Computed values

Q: What does PBE0@PBE give for the (0001) α-quartz silicon(IV) oxide surface in P3₂21 (t_film = 10.9 Å)?
A: The calculated minimum direct energy gap is 6.608 eV.
As measured, bulk SiO2 (P42/mnm) has an optical gap of 8.75 eV (single crystal, 290 K, optical absorption threshold).

Task: estimate the GLLB-SC result for a 2D form of Sb₄SSeTe₄ in Cm (number of layers: 1).
Answer: calculated minimum direct energy gap 1.464 eV

Task: estimate the PBE+D3 result for a (11-20) film of MgZnSe2 (about 8 Å thick ({110} on the underlying cubic axes)).
Answer: calculated minimum direct energy gap 2.292 eV

Task: estimate the DFT-r2SCAN result for the (111) facet of disodium telluride (Na₂Te) in Fm-3m (t_film = 4.1 Å).
Answer: calculated minimum direct energy gap 2.871 eV

Q: What does r2SCAN+D3(BJ) give for a 2D form of CdI2-type hafnium(IV) sulfide (number of layers: 1)?
A: The calculated minimum direct energy gap is 2.437 eV.

Task: estimate the DFT-HSE06 result for wurtzite indium mononitride in P6₃mc.
Answer: calculated minimum direct energy gap 0.849 eV
As measured, InN (P63mc) has a band gap of 0.7 eV (300 K, direct).

Q: What does rVV10 give for a 2D form of 3R-molybdenum(IV) telluride (number of layers: 1)?
A: The calculated minimum direct energy gap is 1.032 eV.
Experiment gives bulk MoTe2 (P63/mmc) a smallest direct gap of 1.03 eV (room-temperature photoluminescence).

Q: What does HSE06@PBE give for the (100) BeCdSn₂P₄ surface in I-4 (t_film = 8.5 Å)?
A: The calculated minimum direct energy gap is 1.542 eV.

Q: What does PBE+D3 give for a 2D form of Sn₃S₂Se₄ in R3 (2L)?
A: The calculated minimum direct energy gap is 1.090 eV.

Q: What does DFT-r2SCAN give for a 2D form of 2H-tungsten(IV) telluride (number of layers: 1)?
A: The calculated minimum direct energy gap is 1.237 eV.

Task: estimate the HSE03 result for hexagonal cadmium(II) telluride in P6₃mc.
Answer: calculated minimum direct energy gap 1.448 eV
Experimentally, CdTe (P63mc) has a band gap of 1.47 eV (film, UV-Vis absorption).

Task: estimate the HSEsol result for the (001) facet of zirconium titanate (ZrTiO₄) in P2/c (t_film = 10.3 Å).
Answer: calculated minimum direct energy gap 3.777 eV
Experiment gives bulk ZrTiO4 (alloy, Pbcn) a band gap of 3.65 eV (diffuse reflectance at room temperature).

Q: What does DFT-HSE06 give for a (10-10) film of AlAs (about 14 Å thick, with N for the outermost As)?
A: The calculated minimum direct energy gap is 1.646 eV.

Task: estimate the DFT-r2SCAN result for the (10-10) wurtzite gallium monoarsenide surface (t_film = 7.0 Å).
Answer: calculated minimum direct energy gap 1.556 eV
As measured, bulk GaAs (zincblende, F-43m) has a band gap of 1.42 eV (300 K, spectroscopic ellipsometry).

Task: estimate the revTPSS result for the (0001) surface of SiSn in R-3m (20.6 Å film, hydrogen-capped).
Answer: calculated minimum direct energy gap 0.598 eV

Task: estimate the DFT (LDA) result for a sheet of Bi3SbTe6 in Cm (3 layers).
Answer: calculated minimum direct energy gap 0.376 eV